Calculations on cubic Fe12 Pd3 Pt1 [Im-3m] with r2SCAN yield a density of states within about 0.4 eV of the Fermi level of 0.877 states/eV per atom, a spin polarisation near the Fermi level of -71.91 %, a largest spin moment on one atom of 3.080 μB, an orbital moment of the most magnetic element of 0.051 μB and an energy of mixing from Fe3Pt and Fe3Pd in the Pm-3m structure of -1.408 meV/atom.
Calculations on hexagonal Ca1 Cu1 Sb1 [P63/mmc] with HSE06 yield a density of states within about 0.4 eV of the Fermi level of 0.058 states/eV per atom.
Calculations on a 2D sheet of rhombohedral Bi2 Po1 Se2 [R3m] (1 monolayer) with optB86b-vdW yield a hole mass (harmonic mean over directions) of 0.469 m_e.
With SOGGA, we obtain for the (110) surface of Heusler NbCo2Al [Fm-3m] (6.3 Å film) a density of states within about 0.2 eV of the Fermi level of 0.845 states/eV per atom, a spin polarisation near the Fermi level of -3.00 % and a largest spin moment on one atom of 0.297 μB.
With LDA, we obtain for substitutional Sb on the Cr site (Sb_{Cr}) in cubic Al1 Cr4 W1 [F-43m] (1 out of 16) a density of states within about 0.4 eV of the Fermi level of 0.707 states/eV per atom.
With PBEsol, we obtain for Cd2Mg2SSe3 [Cm] a volume of 26.3 Å³/atom.
Calculations on a neutral Sn-on-Se antisite (site 3 of 8) in TiSn2PtSe8 [P1] (24-atom cell, from the pure elements) with r²SCAN+rVV10 yield a defect formation energy of 1.17 eV.
With HSE03, we obtain for a slab model of the (101) surface of Mn3 N2 (~11 Å thick, outermost Mn replaced by Fe) a net moment of 1.80 μB/atom.
With r2SCAN, we obtain for substitutional S on the O site (S_{O}) (next to 2 Ir and 1 Mg) in orthorhombic Ir1 Mg1 O4 [Pnc2] (1 out of 16) (remark: doubtful) a substitution energy of 1.78 eV.
Calculations on Ta4W3Ir [Pmmm] with LDA yield a density of states within about 0.4 eV of the Fermi level of 0.541 states/eV per atom.
When bulk HfCuGe2 (P4/nmm) is measured, the band gap is 0 eV (a metal, no gap). Calculations on the (101) surface of HfCuGe2 [P4/nmm] (10.4 Å film) with MS-B86bl yield a theoretical band gap of 0.00 eV.
Calculations on TaW3Se7Te [P3m1] with LDA (remark: doubtful: the cells may be in different spin or electronic states, so their differences needn't come from the stated change) yield a density of states within about 0.4 eV of the Fermi level of 0.262 states/eV per atom.
With rev-vdW-DF2, we obtain for the tetragonal Cu2 Mg3 Rh1(110) surface [P4/mmm] (4.4 Å thick) a work function of 3.67 eV.
Calculations on substitutional Te on the Si site (Te_{Si}) in orthorhombic O3 Si1 Zn1 [Ibam] (1 out of 8) with r2SCAN (remark: doubtful: it includes the strain energy of another functional's geometry) yield a substitution energy of 6.07 eV.
In the lab, TiTe2 (P-3m1) shows a formation enthalpy of -50.9 kcal/mol, or -0.736 eV/atom. Calculations on 1T-TiTe2 with rev-vdW-DF2 yield an energy of formation of -0.72 eV/atom.
With PBEsol, we obtain for Hf3O [P6322] an energy of formation of -1.46 eV/atom.
Calculations on SnPbSi6C4Ge4 [Amm2] with MS2 yield a density of states within about 0.4 eV of the Fermi level of 0.231 states/eV per atom.
Calculations on rhombohedral Cu3 S1 Se3 V1 [R3m] with PBEsol yield a volume of 20.2 Å³/atom.
With PET-OMat-S (machine-learned potential), we obtain for a neutral Mg self-interstitial (Mg_{i}) in monoclinic Mg8 Sr1 Zn4 [C2/m] (26 atoms per supercell, pure elements as reference) a defect formation energy of 1.08 eV.
Calculations on the orthorhombic Cd2 S1 Te1(010) surface [Pmc21] (15.0 Å thick) with HSE06 yield a theoretical smallest direct gap of 1.513 eV.
Calculations on rhombohedral Ba1 Ge1 Rh1 Sr1 [R3m] with mBEEF (remark: doubtful) yield a mean Fermi velocity of 2.374 10⁵ m/s.
Calculations on substitutional In on the Si site (In_{Si}) in rhombohedral Bi1 Se3 Si1 [R-3] (1 out of 6) with HISS (remark: doubtful) yield a net spin moment of the cell of 1 μB.
Calculations on a neutral Ti-site vacancy (V_{Ti}) in triclinic Cu1 O3 Ti1 [P-1] (30-atom host supercell) with r2SCAN yield a net spin moment of the cell of 0.000 μB and a largest spin moment on one atom of 0.633 μB.
With PBEsol, we obtain for substitutional Se on the Cl site (Se_{Cl}) in double perovskite Cs2NaTbCl6 (1 out of 18) a net spin moment of the cell of 19 μB and a largest spin moment on one atom of 6.019 μB.